Relaxed structures from a DFT study of Ti on Si's site in Si3N4 (P31c)

They can include metastable forms and reference structures, such as a clean host or a free molecule. Learned potentials proposed many of the starting structures, and made any amorphous part.

A periodic cell (N48Si35Ti, charge -4), relaxed in r2SCAN with forces of up to 0.33 eV/Å left:
84
Lattice="3.8763 -6.7139 5.6197 -7.7525 0 5.6197 -3.8763 -6.7139 -5.6197" pbc="T T T"
Si -5.442 -6.951 -3.98
N -3.706 -6.75 -3.983
N -2.632 -8.871 -2.582
N -2.607 -4.577 -2.574
N -6.414 -6.853 -2.481
N -1.708 -11.246 -1.362
N -5.002 -9.328 -1.267
N -8.795 -6.428 -1.267
N -1.025 -6.356 -1.264
N -5.597 -4.364 -1.302
N -1.142 -2.616 -1.263
Si -3.531 -8.371 -1.169
N -3.892 -6.659 -1.191
Si -5.529 -6.09 -1.201
Si -2.569 -5.545 -1.16
Si -6.133 -9.584 0.012
Si -7.938 -7.254 -0.006
Si -0.232 -7.238 0.013
Si -5.272 -3.275 -0.035
Si -2.301 -2.791 0.047
N -2.689 -8.682 0.223
N -6.315 -6.692 0.235
N -2.655 -4.526 0.233
Ti -1.241 -10.131 0.352
N -1.057 -6.971 1.538
N -5.046 -4.065 1.527
N -1.663 -2.229 1.548
N -5.576 -8.998 1.563
N -8.7 -7.066 1.552
Si -3.556 -4.973 1.64
N -1.483 -11.854 1.659
Si 0.233 -11.621 1.664
Si -10.25 -7.869 1.655
Si -2.572 -7.857 1.673
Si -5.489 -7.254 1.654
N -3.883 -6.649 1.686
N -3.878 -11.171 2.527
N -7.748 -4.458 2.503
N -0.009 -4.462 2.475
Si -2.179 -10.476 2.599
Si -4.076 -12.857 2.833
Si -7.971 -6.151 2.825
Si -0.227 -6.149 2.797
Si -6.179 -3.802 2.8
Si 1.583 -3.846 2.845
Si -9.115 -3.422 2.823
Si -1.341 -3.373 2.784
Si -5.189 -10.136 2.854
N -6.494 -11.31 3.023
N 1.377 -6.773 2.986
N -6.318 -6.652 3.045
N -2.636 -4.549 3.037
N -6.532 -2.12 3.034
N -2.804 -8.768 3.088
N -1.033 -6.384 4.343
N -5.545 -4.365 4.327
Si -6.448 -12.312 4.446
N -5.061 -9.33 4.398
Si 2.228 -6.191 4.391
Si -2.559 -5.561 4.448
Si -3.621 -8.389 4.493
N -3.894 -6.66 4.518
Si -5.511 -6.093 4.472
Si -7.425 -1.705 4.472
N -7.666 -8.823 5.236
N -0.044 -8.967 5.305
N -3.835 -2.231 5.304
Si -0.23 -7.284 5.606
Si -5.186 -3.26 5.614
Si -6.246 -9.61 5.666
N 1.429 -6.916 5.713
N -6.536 -11.31 5.803
N -2.654 -4.556 5.843
N -6.459 -2.127 5.826
N -2.651 -8.802 5.862
N -6.336 -6.631 5.865
N -5.5 -9.017 7.145
N -1.028 -6.994 7.146
N -5.02 -4.077 7.14
Si -5.512 -7.289 7.237
Si -2.554 -7.811 7.272
N -3.877 -6.691 7.277
Si -3.553 -4.989 7.273
N -3.872 -6.74 10.046

A periodic cell (N48Si35Ti, charge -3, atomic moments summing to 0.8 μB), relaxed in r2SCAN with forces of up to 0.21 eV/Å left:
84
Lattice="3.8763 -6.7139 5.6197 -7.7525 0 5.6197 -3.8763 -6.7139 -5.6197" pbc="T T T"
Si -5.455 -6.986 -3.975
N -3.706 -6.843 -3.987
N -2.613 -8.888 -2.567
N -2.622 -4.572 -2.599
N -6.416 -6.823 -2.492
N -1.699 -11.255 -1.368
N -5.004 -9.32 -1.275
N -1.031 -6.352 -1.269
N -5.587 -4.353 -1.298
N -1.152 -2.613 -1.269
Si -3.535 -8.371 -1.175
N -3.89 -6.654 -1.207
N -8.799 -6.38 -1.246
Si -5.529 -6.081 -1.198
Si -2.572 -5.539 -1.158
Si -6.136 -9.578 0.003
Si -7.94 -7.247 -0.007
Si -0.238 -7.223 0.02
Si -5.267 -3.262 -0.028
Si -2.308 -2.794 0.043
N -2.697 -8.682 0.225
N -6.317 -6.686 0.232
N -2.662 -4.521 0.228
Ti -1.289 -10.123 0.314
N -1.063 -6.958 1.538
N -5.047 -4.063 1.523
N -1.676 -2.223 1.546
N -5.571 -8.996 1.553
Si -5.492 -7.254 1.65
N -8.709 -7.066 1.552
Si -3.561 -4.97 1.641
N -1.37 -11.806 1.677
Si 0.323 -11.84 1.674
Si -10.219 -7.931 1.655
Si -2.575 -7.839 1.675
N -3.887 -6.648 1.679
N -3.856 -11.165 2.498
N -7.751 -4.463 2.498
N -0.011 -4.461 2.474
Si -2.166 -10.469 2.627
Si -4.089 -12.843 2.835
Si -5.175 -10.134 2.831
Si -7.966 -6.156 2.824
Si -0.235 -6.145 2.804
Si 1.583 -3.861 2.84
Si -6.179 -3.803 2.796
Si -9.107 -3.418 2.813
Si -1.345 -3.374 2.782
N -6.489 -11.299 3.029
N 1.369 -6.779 2.995
N -6.322 -6.665 3.047
N -2.638 -4.546 3.034
N -6.54 -2.123 3.034
N -2.794 -8.766 3.083
N -1.039 -6.378 4.348
N -5.54 -4.372 4.317
N -5.049 -9.338 4.384
Si 2.22 -6.197 4.397
Si -2.564 -5.557 4.447
Si -6.469 -12.291 4.457
Si -3.607 -8.384 4.49
N -3.894 -6.663 4.515
Si -5.511 -6.097 4.468
Si -7.425 -1.709 4.474
N -0.042 -8.95 5.308
N -7.674 -8.829 5.282
N -3.837 -2.222 5.295
Si -6.216 -9.58 5.639
Si -0.24 -7.269 5.617
Si -5.175 -3.273 5.603
N 1.414 -6.866 5.744
N -6.615 -11.269 5.838
N -2.657 -4.55 5.842
N -6.457 -2.153 5.82
N -2.654 -8.797 5.866
N -6.339 -6.633 5.863
N -5.514 -9.016 7.14
N -5.018 -4.079 7.138
Si -5.517 -7.28 7.242
N -1.039 -6.986 7.157
Si -2.56 -7.809 7.278
N -3.882 -6.689 7.287
Si -3.551 -4.988 7.273
N -3.875 -6.739 10.068

A periodic cell (N48Si35Ti, charge -4), relaxed in r2SCAN with forces of up to 0.23 eV/Å left:
84
Lattice="3.8763 -6.7139 5.6197 -7.7525 0 5.6197 -3.8763 -6.7139 -5.6197" pbc="T T T"
N -3.9 -6.722 -3.967
N -2.697 -8.819 -2.626
N -2.618 -4.639 -2.589
N -6.36 -6.714 -2.547
N -5.073 -9.343 -1.251
N -1.18 -2.652 -1.26
N -3.891 -6.732 -1.158
N -8.747 -6.377 -1.224
N -1.031 -6.37 -1.241
N -5.625 -4.407 -1.19
Si -3.54 -8.502 -1.134
Si -5.51 -6.15 -1.147
Si -2.586 -5.606 -1.149
Ti -1.375 -10.295 -0.283
Si -6.209 -9.645 0.038
Si -7.958 -7.255 0.02
Si -0.22 -7.273 0.025
Si -5.269 -3.266 0.04
Si -2.33 -2.875 0.03
N -2.698 -4.578 0.24
N -2.699 -8.783 0.275
N -6.322 -6.732 0.264
N -8.782 -7.021 1.546
Si 0.26 -11.729 1.649
N -5.596 -9.027 1.576
Si -10.337 -7.833 1.617
Si -2.551 -7.845 1.647
N -1.025 -7.02 1.571
N -5.05 -4.082 1.556
N -1.708 -2.35 1.576
N -1.108 -10.793 1.706
Si -5.506 -7.295 1.685
N -3.889 -6.701 1.706
Si -3.575 -5.012 1.684
Si -1.661 -0.598 1.673
N -3.786 -11.16 2.494
N -7.78 -4.476 2.473
N -0.036 -4.502 2.493
Si -4.128 -12.824 2.829
Si -5.154 -10.173 2.813
Si -7.998 -6.163 2.838
Si -6.222 -3.805 2.788
Si -9.14 -3.443 2.812
Si -2.244 -10.5 2.86
Si -0.219 -6.175 2.879
Si 1.565 -3.841 2.891
Si -1.356 -3.472 2.853
N -6.258 -11.447 2.978
N -6.591 -2.127 3.016
N -2.657 -8.814 3.082
N -6.347 -6.678 3.063
N 1.374 -6.744 3.138
N -2.663 -4.604 3.079
N -5.591 -4.373 4.283
N -4.995 -9.359 4.362
N -1.074 -6.41 4.401
Si -7.486 -1.672 4.446
Si -6.439 -12.315 4.47
Si -3.571 -8.389 4.482
N -3.91 -6.697 4.505
Si -5.532 -6.1 4.506
Si 2.279 -5.886 4.555
Si -2.594 -5.559 4.559
N -7.663 -8.85 5.179
N -0.044 -8.978 5.32
N -3.871 -2.205 5.274
Si -5.251 -3.221 5.535
Si -6.215 -9.567 5.608
Si -0.223 -7.276 5.654
N -6.598 -11.262 5.832
N -6.512 -2.062 5.784
N -2.655 -8.796 5.881
N 1.405 -6.88 5.874
N -6.35 -6.658 5.902
N -2.746 -4.566 5.926
N -5.198 -4.027 6.971
N -5.597 -9.015 7.169
N -1.044 -7.021 7.188
Si -2.615 -7.761 7.29
Si -5.557 -7.257 7.347
N -3.938 -6.671 7.334
Si -3.829 -4.896 7.599
N -4.761 -4.583 9.125
N -3.858 -6.73 10.118

A periodic cell (N96Si71Ti, charge -4), relaxed in r2SCAN:
168
Lattice="0 13.4278 0 11.6288 6.7139 0 -3.8763 6.7139 -11.2395" pbc="T T T"
Si -2.361 10.52 -11.208
N 5.305 13.223 -11.157
Si 1.611 17.248 -11.232
Si 7.528 19.594 -11.232
Si 2.508 23.565 -11.237
Si 5.458 24.043 -11.198
N -2.643 8.814 -11.071
N 1.237 11.307 -11.015
N -2.454 13.495 -10.987
N 1.224 15.557 -11.025
N -2.585 17.981 -11.041
N 5.075 18.148 -11.024
N 1.443 20.111 -11.03
N 5.078 22.315 -11.018
Ti 6.522 16.706 -10.912
N 2.706 9.336 -9.701
N -1.637 11.126 -9.715
N 2.852 13.127 -9.721
N -1.137 16.042 -9.711
N 2.176 17.833 -9.687
N -0.948 19.769 -9.704
N 6.718 19.855 -9.696
N 6.091 24.611 -9.703
Si 1.328 12.313 -9.601
Si -1.627 12.855 -9.609
Si 6.187 13.195 -9.613
N 0.011 13.435 -9.587
N 7.923 13.38 -9.612
N 6.271 14.998 -9.589
Si 0.339 15.132 -9.59
Si 7.987 15.225 -9.589
Si -2.501 18.975 -9.604
Si 5.192 18.971 -9.571
Si 2.272 19.572 -9.589
N 3.876 20.178 -9.564
Si 4.197 21.854 -9.597
N -0.003 8.948 -8.737
N 3.882 15.673 -8.709
Si 5.586 16.369 -8.656
N 7.75 22.388 -8.739
Si 6.395 23.469 -8.471
Si -0.221 7.254 -8.431
Si 1.563 9.605 -8.432
Si -1.37 9.984 -8.442
Si 3.68 13.985 -8.419
Si -2.301 16.301 -8.437
Si 2.572 16.707 -8.404
Si 7.522 20.701 -8.441
N -2.608 8.821 -8.198
N 1.211 11.295 -8.212
N -2.455 13.454 -8.219
N 1.245 15.559 -8.201
N -2.617 17.978 -8.199
N 1.428 20.174 -8.202
N 5.122 22.284 -8.207
N 5.212 13.268 -8.11
N 4.954 18.072 -8.15
N -1.031 7.004 -6.894
N 2.168 9.041 -6.891
N -1.161 10.808 -6.903
N 6.611 10.79 -6.893
N 2.818 13.724 -6.894
N -1.688 15.727 -6.9
N 6.055 15.762 -6.934
N 2.667 17.537 -6.856
N 6.721 20.46 -6.897
Si 2.234 7.307 -6.773
Si 0.309 11.725 -6.794
Si 8.065 11.734 -6.817
N -0.007 13.425 -6.788
N 7.73 13.426 -6.795
Si -1.638 13.996 -6.798
Si 6.086 14.035 -6.83
Si 9.052 14.538 -6.811
Si 1.309 14.555 -6.792
Si 4.139 18.461 -6.754
Si 5.187 21.278 -6.796
N 3.853 20.182 -6.717
N 3.88 11.189 -5.923
N -0.02 17.899 -5.917
N 7.733 17.893 -5.924
Si 6.359 16.851 -5.662
Si -0.236 6.157 -5.612
Si 2.528 10.162 -5.622
Si 5.461 10.541 -5.629
Si 3.662 12.885 -5.638
Si -1.373 16.864 -5.625
Si 1.542 17.239 -5.599
Si 9.308 17.229 -5.642
Si 7.512 19.579 -5.633
N 1.406 6.693 -5.388
N 5.088 8.856 -5.398
N 1.242 11.311 -5.407
N 8.989 11.321 -5.418
N 5.291 13.433 -5.392
N 8.96 15.545 -5.409
N 1.182 15.553 -5.398
N 5.091 18.023 -5.381
N 9.164 20.095 -5.427
N -1.184 2.611 -4.108
N -1.038 6.403 -4.077
N 2.716 9.325 -4.098
N 6.06 11.117 -4.09
N 2.844 13.112 -4.097
N 6.58 16.05 -4.096
N 2.16 17.818 -4.065
N 9.958 17.792 -4.121
N 6.697 19.838 -4.107
Si 2.231 6.126 -3.963
N 3.862 6.709 -3.952
Si 4.192 8.41 -3.98
Si 1.31 12.3 -3.979
Si 9.055 12.291 -3.98
Si 6.117 12.855 -3.991
N -0.02 13.409 -3.994
N 7.748 13.427 -3.988
Si 0.28 15.118 -3.976
Si 8.055 15.13 -3.99
Si 5.181 19.011 -3.973
Si 9.982 19.523 -4.01
N 7.735 8.933 -3.166
N 0.002 8.94 -3.136
N 3.866 15.658 -3.132
Si 7.528 7.246 -2.829
Si -0.234 7.258 -2.793
Si 1.572 9.591 -2.82
Si 9.321 9.571 -2.783
Si 6.414 9.984 -2.814
Si 3.651 13.967 -2.818
Si 5.437 16.315 -2.818
Si 2.508 16.684 -2.785
Si 10.276 16.691 -2.814
N 1.415 6.738 -2.582
N 5.115 8.829 -2.592
N 1.21 11.273 -2.604
N 8.937 11.272 -2.617
N 5.296 13.445 -2.6
N 1.25 15.499 -2.616
N 8.989 15.546 -2.605
N 5.079 18.002 -2.586
N 9.126 20.051 -2.65
N 9.914 8.888 -1.377
N 2.727 4.061 -1.26
N 6.713 6.998 -1.298
N 2.215 9.019 -1.302
N 6.606 10.808 -1.287
N 2.857 13.689 -1.294
N 10.598 13.778 -1.264
N 6.029 15.736 -1.279
N 10.478 17.495 -1.284
Si 4.172 4.992 -1.157
N 3.874 6.703 -1.159
Si 9.98 7.227 -1.242
Si 2.244 7.288 -1.154
Si 5.196 7.825 -1.171
Si 0.321 11.695 -1.156
Si 8.098 11.739 -1.161
N 0.004 13.376 -1.206
N 7.747 13.457 -1.209
Si 6.126 14.004 -1.179
Si 1.306 14.511 -1.178
Si 9.061 14.578 -1.154
N 0.097 4.585 -0.419
N 3.912 11.167 -0.336
N 7.717 17.866 -0.334
Si 7.531 6.125 -0.019
Si 2.564 10.133 -0.017
Si 3.684 12.854 -0.012

A periodic cell (N96Si71Ti, charge -3, atomic moments summing to 0.8 μB), relaxed in r2SCAN:
168
Lattice="0 13.4278 0 11.6288 6.7139 0 -3.8763 6.7139 -11.2395" pbc="T T T"
Si -2.33 10.548 -11.228
Si 1.612 17.245 -11.233
Si 7.526 19.602 -11.223
Si 2.516 23.565 -11.236
Si 5.458 24.026 -11.197
N 5.291 13.274 -11.125
N -2.718 8.85 -11.029
N 1.24 11.303 -11.012
N -2.452 13.483 -10.988
N 1.222 15.554 -11.025
N -2.578 17.951 -11.041
N 5.068 18.143 -11.02
N 1.443 20.111 -11.024
N 5.08 22.307 -11.016
Ti 6.479 16.715 -10.944
N 2.709 9.331 -9.701
N -1.653 11.121 -9.712
N 2.849 13.123 -9.713
N -1.131 16.031 -9.706
N 2.185 17.827 -9.689
N -0.953 19.762 -9.698
N 6.716 19.857 -9.692
N 6.082 24.613 -9.702
Si 1.329 12.306 -9.596
Si -1.627 12.859 -9.602
Si 6.18 13.154 -9.61
N 7.929 13.276 -9.61
N 0.011 13.426 -9.585
N 6.393 15.043 -9.577
Si 8.084 14.992 -9.578
Si 0.346 15.124 -9.587
Si -2.463 18.901 -9.595
Si 5.191 18.978 -9.565
Si 2.274 19.564 -9.587
N 3.877 20.174 -9.563
Si 4.198 21.851 -9.593
N -0.002 8.937 -8.746
N 3.911 15.668 -8.731
N 7.75 22.385 -8.737
Si 5.601 16.371 -8.625
Si 6.394 23.466 -8.465
Si -0.21 7.243 -8.427
Si 1.566 9.599 -8.433
Si -1.357 9.979 -8.445
Si 3.677 13.984 -8.419
Si -2.294 16.275 -8.426
Si 2.588 16.699 -8.411
Si 7.521 20.7 -8.432
N -2.616 8.815 -8.221
N 1.205 11.285 -8.212
N -2.456 13.452 -8.213
N 1.266 15.546 -8.204
N -2.598 17.952 -8.178
N 1.433 20.165 -8.198
N 5.123 22.281 -8.205
N 5.226 13.295 -8.125
N 4.962 18.065 -8.148
N -1.032 7.01 -6.896
N 2.169 9.037 -6.891
N -1.164 10.796 -6.905
N 6.609 10.795 -6.893
N 2.829 13.728 -6.888
N -1.68 15.715 -6.89
N 6.066 15.765 -6.929
N 2.678 17.523 -6.859
N 6.721 20.458 -6.891
Si 2.238 7.304 -6.77
Si 0.309 11.717 -6.791
Si 8.068 11.726 -6.809
N -0.003 13.417 -6.783
N 7.735 13.424 -6.806
Si -1.633 13.987 -6.788
Si 6.091 14.035 -6.822
Si 1.314 14.55 -6.786
Si 9.053 14.539 -6.802
Si 4.141 18.456 -6.751
Si 5.188 21.276 -6.791
N 3.856 20.177 -6.719
N 3.88 11.191 -5.921
N -0.018 17.899 -5.92
N 7.735 17.894 -5.923
Si 6.364 16.855 -5.652
Si -0.236 6.157 -5.61
Si 2.528 10.161 -5.621
Si 5.46 10.541 -5.626
Si 3.662 12.885 -5.627
Si -1.369 16.861 -5.623
Si 1.545 17.236 -5.604
Si 9.309 17.233 -5.634
Si 7.513 19.58 -5.627
N 1.405 6.692 -5.388
N 5.087 8.856 -5.397
N 1.242 11.31 -5.402
N 8.991 11.318 -5.412
N 5.293 13.431 -5.392
N 1.185 15.55 -5.391
N 8.957 15.548 -5.411
N 5.093 18.02 -5.378
N 9.166 20.09 -5.418
N -1.181 2.612 -4.105
N -1.039 6.403 -4.078
N 2.716 9.324 -4.098
N 6.061 11.115 -4.088
N 2.842 13.114 -4.086
N 6.582 16.047 -4.093
N 2.162 17.817 -4.069
N 9.962 17.79 -4.115
N 6.698 19.835 -4.102
Si 2.231 6.126 -3.964
N 3.862 6.708 -3.951
Si 4.191 8.409 -3.979
Si 1.31 12.299 -3.974
Si 9.056 12.29 -3.976
Si 6.114 12.853 -3.984
N -0.019 13.41 -3.978
N 7.746 13.425 -3.987
Si 0.28 15.119 -3.969
Si 8.056 15.127 -3.986
Si 5.18 19.012 -3.971
Si 9.984 19.521 -4
N 7.736 8.928 -3.163
N 0.004 8.938 -3.127
N 3.867 15.659 -3.131
Si 7.526 7.241 -2.824
Si -0.233 7.254 -2.792
Si 1.575 9.589 -2.819
Si 9.318 9.571 -2.79
Si 6.413 9.979 -2.814
Si 3.644 13.972 -2.805
Si 5.44 16.312 -2.816
Si 2.512 16.684 -2.796
Si 10.279 16.689 -2.809
N 1.413 6.724 -2.579
N 5.116 8.825 -2.591
N 1.213 11.273 -2.597
N 8.94 11.272 -2.612
N 5.288 13.442 -2.592
N 1.242 15.513 -2.598
N 8.992 15.543 -2.603
N 5.081 17.999 -2.586
N 9.125 20.043 -2.636
N 9.92 8.886 -1.385
N 2.735 4.055 -1.263
N 6.712 6.995 -1.292
N 2.224 9.007 -1.306
N 6.606 10.804 -1.288
N 2.846 13.725 -1.265
N 10.598 13.768 -1.263
N 6.033 15.736 -1.277
N 10.477 17.498 -1.278
Si 4.186 4.993 -1.158
N 3.875 6.697 -1.157
Si 9.974 7.226 -1.236
Si 2.246 7.28 -1.157
Si 5.195 7.823 -1.171
Si 8.091 11.738 -1.163
N 0.001 13.376 -1.178
N 7.746 13.454 -1.206
Si 6.126 14.004 -1.175
Si 1.285 14.529 -1.162
Si 9.061 14.572 -1.155
Si 0.325 11.689 -1.15
N 0.091 4.574 -0.372
N 3.913 11.168 -0.336
N 7.726 17.871 -0.328
Si 7.527 6.128 -0.012
Si 2.578 10.112 -0.021
Si 3.686 12.854 -0.009

A periodic cell (N48Si35Ti, charge -3, net moment 1 μB), relaxed in HSE06:
84
Lattice="3.8763 -6.7139 5.6197 -7.7525 0 5.6197 -3.8763 -6.7139 -5.6197" pbc="T T T"
Si -5.454 -6.972 -3.977
N -3.703 -6.864 -3.992
N -2.615 -8.898 -2.567
N -2.615 -4.577 -2.604
N -6.417 -6.815 -2.498
N -1.687 -11.259 -1.374
N -5.005 -9.318 -1.277
N -1.036 -6.357 -1.267
N -5.582 -4.343 -1.308
N -1.155 -2.612 -1.268
Si -3.535 -8.371 -1.173
N -3.893 -6.652 -1.217
N -8.802 -6.377 -1.246
Si -5.53 -6.072 -1.206
Si -2.574 -5.54 -1.155
Si -6.134 -9.572 0.005
Si -7.939 -7.247 -0.01
Si -0.246 -7.232 0.025
Si -5.263 -3.26 -0.03
Si -2.307 -2.79 0.049
N -2.694 -8.681 0.222
N -6.314 -6.688 0.225
N -2.67 -4.514 0.225
Ti -1.299 -10.125 0.3
N -8.707 -7.065 1.548
N -1.069 -6.961 1.543
N -5.048 -4.063 1.519
N -1.674 -2.218 1.547
N -5.566 -8.993 1.554
Si -5.491 -7.25 1.648
Si -3.561 -4.969 1.642
Si 0.341 -11.877 1.677
N -1.346 -11.796 1.673
Si -10.209 -7.948 1.654
Si -2.58 -7.845 1.673
N -3.886 -6.646 1.678
N -3.84 -11.16 2.499
N -7.753 -4.465 2.5
N -0.012 -4.463 2.479
Si -2.154 -10.457 2.618
Si -4.089 -12.834 2.836
Si -5.161 -10.129 2.831
Si -7.971 -6.156 2.827
Si -0.242 -6.145 2.808
Si 1.583 -3.872 2.84
Si -6.18 -3.809 2.793
Si -9.102 -3.418 2.814
Si -1.34 -3.371 2.78
N -6.474 -11.298 3.028
N 1.362 -6.783 2.998
N -6.326 -6.662 3.044
N -2.631 -4.547 3.032
N -6.548 -2.129 3.031
N -2.804 -8.764 3.088
N -5.541 -4.374 4.313
N -5.053 -9.336 4.387
N -1.045 -6.381 4.352
Si 2.22 -6.199 4.394
Si -2.567 -5.553 4.448
Si -6.473 -12.289 4.458
Si -3.612 -8.379 4.494
N -3.898 -6.659 4.52
Si -5.516 -6.099 4.469
Si -7.424 -1.713 4.475
N -0.039 -8.946 5.314
N -7.687 -8.839 5.301
N -3.835 -2.221 5.297
Si -6.222 -9.575 5.641
Si -0.244 -7.267 5.623
Si -5.165 -3.28 5.599
N 1.408 -6.853 5.749
N -6.632 -11.266 5.843
N -2.661 -4.543 5.843
N -6.446 -2.158 5.814
N -2.648 -8.793 5.864
N -6.345 -6.639 5.864
N -5.519 -9.015 7.143
N -5.02 -4.083 7.135
Si -5.522 -7.278 7.245
N -1.042 -6.982 7.164
Si -2.563 -7.807 7.278
N -3.885 -6.687 7.291
Si -3.55 -4.986 7.277
N -3.875 -6.743 10.071

A periodic cell (N48Si35Ti, charge -4), relaxed in HSE06 with forces of up to 0.14 eV/Å left:
84
Lattice="3.8763 -6.7139 5.6197 -7.7525 0 5.6197 -3.8763 -6.7139 -5.6197" pbc="T T T"
Si -5.441 -6.942 -3.98
N -3.704 -6.752 -3.99
N -2.634 -8.876 -2.584
N -2.605 -4.579 -2.575
N -6.418 -6.854 -2.484
N -1.701 -11.245 -1.358
N -4.998 -9.327 -1.266
N -8.799 -6.425 -1.269
N -1.03 -6.361 -1.262
N -5.592 -4.36 -1.31
N -1.145 -2.613 -1.261
Si -3.524 -8.375 -1.164
N -3.893 -6.662 -1.197
Si -5.529 -6.088 -1.21
Si -2.572 -5.546 -1.159
Si -6.131 -9.577 0.012
Si -7.938 -7.255 -0.009
Si -0.239 -7.246 0.018
Si -5.267 -3.276 -0.037
Si -2.3 -2.789 0.053
N -2.675 -8.692 0.223
N -6.312 -6.695 0.229
N -2.663 -4.52 0.23
Ti -1.235 -10.148 0.352
N -8.699 -7.064 1.548
N -1.059 -6.971 1.543
N -5.048 -4.067 1.523
N -1.662 -2.225 1.55
N -5.569 -8.996 1.563
Si -3.556 -4.973 1.642
N -1.48 -11.853 1.659
Si 0.228 -11.627 1.673
Si -10.247 -7.873 1.654
Si -2.575 -7.858 1.669
Si -5.49 -7.251 1.653
N -3.883 -6.65 1.684
N -3.862 -11.167 2.527
N -7.752 -4.459 2.508
N -0.007 -4.461 2.481
Si -2.164 -10.47 2.592
Si -4.076 -12.852 2.835
Si -7.978 -6.149 2.827
Si -0.232 -6.146 2.801
Si 1.585 -3.853 2.85
Si -6.181 -3.809 2.797
Si -9.113 -3.42 2.824
Si -1.334 -3.369 2.783
Si -5.175 -10.133 2.851
N -6.481 -11.309 3.02
N 1.372 -6.774 2.988
N -6.324 -6.649 3.043
N -2.627 -4.549 3.034
N -6.54 -2.127 3.029
N -2.805 -8.768 3.086
N -1.039 -6.387 4.345
N -5.545 -4.365 4.325
Si -6.454 -12.31 4.446
N -5.063 -9.328 4.396
Si 2.224 -6.19 4.389
Si -2.562 -5.559 4.447
Si -3.62 -8.387 4.49
N -3.896 -6.659 4.518
Si -5.515 -6.095 4.472
Si -7.423 -1.705 4.472
N -0.041 -8.965 5.311
N -7.677 -8.834 5.257
N -3.833 -2.23 5.307
Si -0.235 -7.284 5.611
Si -5.178 -3.265 5.614
Si -6.247 -9.604 5.663
N 1.423 -6.906 5.718
N -6.563 -11.303 5.802
N -2.657 -4.549 5.841
N -6.449 -2.128 5.821
N -2.645 -8.799 5.858
N -6.342 -6.634 5.866
N -5.504 -9.016 7.145
N -5.022 -4.08 7.14
Si -5.516 -7.286 7.238
N -1.031 -6.991 7.152
Si -2.556 -7.811 7.271
N -3.879 -6.691 7.278
Si -3.552 -4.989 7.273
N -3.875 -6.742 10.047

A periodic cell (N48Si35Ti, charge -3, net moment 1 μB), relaxed in DD-RSH-CAM with forces of up to 0.16 eV/Å left:
84
Lattice="3.8763 -6.7139 5.6197 -7.7525 0 5.6197 -3.8763 -6.7139 -5.6197" pbc="T T T"
Si -5.452 -6.964 -3.979
N -3.703 -6.873 -3.997
Si -3.522 -5.185 -3.944
N -2.628 -8.905 -2.573
N -2.603 -4.591 -2.61
N -6.413 -6.798 -2.503
N -1.681 -11.266 -1.389
N -5.013 -9.317 -1.278
N -1.033 -6.361 -1.264
N -5.579 -4.339 -1.301
N -1.155 -2.612 -1.267
Si -3.544 -8.367 -1.178
N -3.896 -6.647 -1.226
N -8.8 -6.377 -1.242
Si -5.53 -6.067 -1.203
Si -2.572 -5.544 -1.155
Si -6.137 -9.571 0.007
Si -7.94 -7.249 -0.003
Si -0.244 -7.236 0.03
Si -5.26 -3.254 -0.025
Si -2.307 -2.793 0.051
N -2.699 -8.66 0.21
N -6.313 -6.698 0.221
N -2.682 -4.514 0.219
Ti -1.316 -10.125 0.292
N -1.068 -6.959 1.545
N -5.049 -4.06 1.522
N -1.677 -2.223 1.547
N -5.566 -8.995 1.555
Si -5.49 -7.251 1.647
N -8.71 -7.064 1.553
Si -3.565 -4.971 1.641
N -1.327 -11.79 1.676
Si -10.21 -7.953 1.653
Si -2.582 -7.845 1.668
N -3.889 -6.646 1.673
N -3.836 -11.159 2.512
N -7.75 -4.466 2.515
N -0.016 -4.466 2.489
Si -2.151 -10.453 2.627
Si -4.09 -12.831 2.841
Si -5.157 -10.129 2.834
Si -7.969 -6.155 2.832
Si -0.243 -6.147 2.811
Si 1.578 -3.878 2.836
Si -6.18 -3.809 2.796
Si -9.099 -3.421 2.817
Si -1.342 -3.374 2.782
N -6.466 -11.305 3.022
N 1.364 -6.777 2.991
N -6.323 -6.653 3.039
N -2.626 -4.556 3.027
N -6.558 -2.132 3.024
N -2.822 -8.759 3.084
N -5.542 -4.372 4.315
N -5.054 -9.336 4.391
N -1.044 -6.381 4.356
Si 2.222 -6.2 4.386
Si -2.568 -5.555 4.447
Si -6.473 -12.29 4.455
Si -3.614 -8.374 4.492
N -3.899 -6.656 4.518
Si -5.515 -6.097 4.467
Si -7.424 -1.712 4.472
N -0.036 -8.941 5.331
N -7.683 -8.842 5.323
N -3.836 -2.22 5.311
Si -6.22 -9.575 5.644
Si -0.24 -7.264 5.628
Si -5.165 -3.28 5.599
N 1.412 -6.847 5.747
N -6.64 -11.266 5.84
N -2.67 -4.54 5.838
N -6.438 -2.152 5.808
N -2.641 -8.784 5.857
N -6.34 -6.65 5.857
N -5.519 -9.018 7.147
N -5.022 -4.083 7.132
Si -5.521 -7.28 7.243
N -1.041 -6.98 7.168
Si -2.563 -7.806 7.276
N -3.885 -6.687 7.288
Si -3.551 -4.986 7.275
N -3.874 -6.744 10.067
